compound; space group; case; functional; volume [Å3/atom]; experiment
TaVO₄; I4̄m2; spins alternating (110) planes; DFT (PBEsol); 11.8; -
SnGeO₄; P2₁/c; -0.75% biaxial strain in the (100) plane; PET-OMat-S (machine-learned potential); 11.0; -
TiCdO₃; R3c; -; PET-OMat-S (machine-learned potential); 11.8; TiCdO3 (Pna21): volume 11.03 Å³/atom (diffraction)
SnPbSr; P6₃/mmc; -; DFT (PBEsol); 33.5; -
Pd₂La; P6/mmm; -1% biaxial strain in the (0001) plane; PET-OMat-S (machine-learned potential); 22.7; -
InTl; R3̄m; -; DFT (PBE); 28.9; -
W2TeO9; Cmmm; -1.2% uniaxial strain along [001]; DFT (PBEsol); 14.7; -
SnSrN₂; P4/nmm; at 20 GPa; DFT (PBEsol); 14.3; -